DFT-r2SCAN run on trigonal YGa2Si2 in P-3m1, No. 164 (remark: doubtful) finished: out-of-plane (c-axis) ρλ product = 40.62 10⁻¹⁶ Ω m²
DFT-HSE06 run on Pt in P63/mmc finished: electronic DOS in a window of about ±0.2 eV centered on the Fermi energy = 1.225 states/eV per atom, avg. Fermi velocity vF = 4.580 10⁵ m/s
rVV10 run on AsP3O4F4 in P1 finished: theoretical Eg = 3.70 eV
DFT-HSE06 run on Sn2AsI in R-3m finished: theoretical Eg = 0.00 eV
DFT-PBEsol run on cubic NaSrP in F-43m, No. 216 finished: GH = 19.35 GPa, Hill-averaged Young's modulus = 49.00 GPa, C11 = 68.91 GPa, C12 = 17.92 GPa, C44 = 16.07 GPa
DFT-HSE06 run on tetragonal Nb2PtCu in I4/mmm, No. 139 finished: theoretical Eg = 0.00 eV
DFT-r2SCAN run on monoclinic CdZn3Se2Te2 in Pm, No. 6, -3.6% biaxial strain in the (010) plane, other dimensions held finished: minimum optical phonon frequency ω_min at the Γ point (imaginary modes negative) = 33.29 1/cm
DFT-PBEsol run on monoclinic Be2ZnCdSe4 in Pc, No. 7 finished: cell volume per atom = 20.5 Å^3/atom
DFT (LDA) run on orthorhombic Sr3Cu2O5 in Immm, No. 71 (remark: doubtful: it includes the strain energy of another functional's geometry) finished: formation energy per atom = -2.29 eV per atom
DFT-r2SCAN run on Sc2TiRh3 in P4/mmm finished: ρ(300 K) = 29.1 μΩ cm
PET-OMat-S (machine-learned potential) run on tetragonal ScAl5N6 in P-4m2, No. 115 finished: compression modulus = 178 GPa
SevenNet-0 (machine-learned potential) run on defect chalcopyrite MnGa2S4, +3% biaxial strain in the (001) plane finished: cell volume per atom = 23.1 Å^3/atom; vs measured: unstrained MnGa2S4 (C2/c): volume 20.77 Å³/atom (diffraction)
PET-MAD-S 1.6 (machine-learned potential) run on orthorhombic Mo2RhIr in Pmmm, No. 47 finished: minimum optical phonon frequency ω_min at the Γ point (imaginary modes negative) = 116.5 1/cm
DFT (LDA) run on tetragonal TaMn2Ga in P4/mmm, No. 123 finished: electronic DOS in a window of about ±0.4 eV centered on the Fermi energy = 0.766 states/eV per atom, spin polarization near EF = -45.74 %, largest atomic spin magnetic moment = 1.298 Bohr magnetons
PET-OMAD-S (machine-learned potential) run on In5Ga2P7 in I-4m2 (remark: without LO-TO splitting) finished: maximum zone-center phonon frequency (no LO-TO splitting) = 344 1/cm
DFT (LDA) run on monoclinic Pb3SnS4 in C2/m, No. 12 finished: formation energy per atom = -0.58 eV per atom
DFT-PBEsol run on monoclinic Zn5NiO6 in C2/m, No. 12, +1.5% shear strain between [100] and [010] (remark: without LO-TO splitting) finished: maximum zone-center phonon frequency (no LO-TO splitting) = 500 1/cm
MACE-MPA-0 (machine-learned potential) run on Rb2CdZrO4 in I-4 (remark: without LO-TO splitting) finished: maximum zone-center phonon frequency (no LO-TO splitting) = 700 1/cm
DFT-HSE06 run on monoclinic Sc6In3PN2 in C2/m, No. 12 finished: compression modulus = 94 GPa
DFT-HSE06 run on SrIrZn2 in R3m, -4.5% biaxial strain in the (0001) plane (remark: without LO-TO splitting) finished: maximum zone-center phonon frequency (no LO-TO splitting) = 273 1/cm
MACE-MPA-0 (machine-learned potential) run on monoclinic MgMn3SeSTe2 in Pm, No. 6, on the lattice of MgCd3SeSTe2 (remark: without LO-TO splitting) finished: maximum zone-center phonon frequency (no LO-TO splitting) = 246 1/cm
DFT-HSE06 run on tetragonal ScCuOS in P4/nmm, No. 129, at 5 GPa finished: theoretical lowest direct bandgap = 2.866 eV
optB88-vdW run on trigonal Al6NP5 in P3m1, No. 156 (remark: doubtful: it includes the strain energy of another functional's geometry) finished: formation energy per atom = -0.75 eV per atom
mBEEF run on L10 PtPd finished: cell volume per atom = 14.8 Å^3/atom
PET-OMat-S (machine-learned potential) run on rhombohedral InGa3AlSb5 in R3m, No. 160, +2% biaxial strain in the (0001) plane, other dimensions held (remark: without LO-TO splitting) finished: maximum zone-center phonon frequency (no LO-TO splitting) = 300 1/cm
AM05 run on CsKH2S2 in Pm, +2% biaxial strain in the (100) plane finished: theoretical lowest direct bandgap = 3.010 eV
EAM (force field) run on tetragonal Zr8Co2FeNi in P422, No. 89 (remark: doubtful: it relaxed to a cell whose proportions differ from the given one's by over 8%) finished: C44 = 53.39 GPa, Poisson's ratio (Voigt–Reuss–Hill average) = 0.366, polycrystalline P-wave velocity = 4.912 km/s, aggregate shear-wave velocity VS = 2.255 km/s, Debye temperature ΘD from the average sound velocity = 288.4 K
MACE-MPA-0 (machine-learned potential) run on orthorhombic Hf3NiIr2Cu3Al3 in Imm2, No. 44 finished: compression modulus = 169 GPa
DFT-PBEsol run on tetragonal BaCaMg in I4mm, No. 107 finished: ρ(300 K) = 42.8 μΩ cm
rVV10 run on orthorhombic FeF4 in Cmmm, No. 65, +1.5% uniaxial strain along [100], other dimensions held (remark: not the ground state) finished: magnetization M = 0.00 μ_B/atom
DFT-r2SCAN run on tetragonal Pd2Cu2InSn in I4mm, No. 107 finished: unit-cell edge length a = 3.795 angstrom, lattice parameter c = 13.83 angstrom, theoretical density = 9.559 g/cm^3, mean NN distance = 2.649 angstrom
WC run on orthorhombic CsRb3Br3I in Amm2, No. 38 (remark: doubtful: it includes the strain energy of another functional's geometry) finished: formation energy per atom = -1.81 eV per atom